CoGaMnV (No. 216) was studied in r²SCAN, where its mean atomic volume equals 12 Å3/atom.
Within Boltzmann equation in r2SCAN, monoclinic zirconium(IV) oxide (No. 14) is found to have a r2SCAN BTE coherent share of κ_lat at room temperature of 4.36 %, a κ_L anisotropy (max/min) at room temperature from the r²SCAN phonon BTE of 1.34, a 300 K lattice thermal conductivity (LTC) in the lowest-κ direction from r2SCAN Boltzmann transport calculations of 8.69 W m⁻¹ K⁻¹, a mean phonon Γ/ω (r2SCAN, 300 K) of 1.6 % and a mean κ_lat at room temperature obtained by solving the phonon Boltzmann equation with r2SCAN force constants of 10.26 W m⁻¹ K⁻¹. In experiments on it, the thermal conductivity is 7.1 W/(m K) (monoclinic, ceramic, 298 K, undoped).
In3N2Sr7 (No. 65) was studied in r²SCAN, where its formation energy from the elements equals -0.6 eV atom⁻¹.
Within Boltzmann transport with scattering in proportion to the density of states (r2SCAN's bands fitted to HSE06's, with spin-orbit coupling), Ba4O6Pd (No. 167) (temperature: 900, bands: hse06, doping: 19) is found to have a S (n_e = 10¹⁹ cm⁻³, T = 900 K, τ⁻¹ ∝ DOS) of -617 μV/K and a thermopower at 900 K for 10¹⁹ cm⁻³ hole doping with a scattering rate proportional to the density of states of 427 μV/K.
Within r²SCAN, Fe4NbZr (No. 216) is found to have a K_0 of 151 GPa.
Within Boltzmann equation in the hybrid HSE06, Ag2CdZn3Ga2Se8 (P1) is found to have an off-diagonal share of the lattice thermal conductivity at room temperature in an HSE06 BTE calculation of 5.08 %, a κ_lat anisotropy (most conductive over least conductive direction) at room temperature in HSE06 of 1.14, a lowest principal lattice thermal conductivity κ_lat at room temperature with the HSE06 hybrid functional of 2.47 W m⁻¹ K⁻¹, a mean relative phonon linewidth at room temperature (HSE06) of 2.2 % and a HSE06-BTE ⟨κ_l⟩ at room temperature of 2.62 W m⁻¹ K⁻¹.
Within HSE06, Dion–Jacobson rubidium calcium niobate is found to have a mean atomic volume of 14 Å3/atom. Experimentally, it has a volume of 13.88 Å³/atom (298 K, diffraction).
Y6C3Te2 (C2/m) (wavelength: 1550, thickness: 10) was studied in r²SCAN, where its smallest eigenvalue of the plasma frequency tensor equals 1.25 eV, its E_p,mid/E_p,max of the three principal plasma energies equals 0.90, its reflectance at 1550 nm equals 46 %, its quasi-static Q_LSPR (−ε_1/ε_2) at 1550 nm equals 0.06, its color coordinate L* equals 64 and its a* (redness/greenness) equals 1.
OsSc5Zn4 (No. 166) was studied in r²SCAN, where its K_0 equals 96 GPa.
Within r²SCAN, Ba8Bi10O27 (No. 148) is found to have a K_0 of 102 GPa.
CrVO4 (C2/m) was studied in r2SCAN+U, where its formation energy from the elements equals -2.3 eV atom⁻¹.
AlCZr3 (No. 63) was studied in r2SCAN, intrinsic part, bands filled at 300 K, where its collinear spin Hall conductivity from r2SCAN with spins parallel to the spin current equals 28 ħ/e S/cm and its spin-Hall conductivity (SHC) at the r²SCAN level equals -46 ħ/e S/cm.
Within r2SCANh, chalcopyrite zinc silicon diphosphide is found to have a mean atomic volume of 19 Å3/atom.
silicon monotelluride (No. 36) was studied in r2SCAN+rVV10, for one domain at 0 K, where its abs(d_33) equals 3.5 pC/N.
Within r2SCAN+rVV10, Ba3O9Sc4 (No. 166) is found to have a mean atomic volume of 14 Å3/atom.
Within HSE06, lanthanum monosilicate (No. 14) is found to have a formation energy from the elements of -3.5 eV atom⁻¹.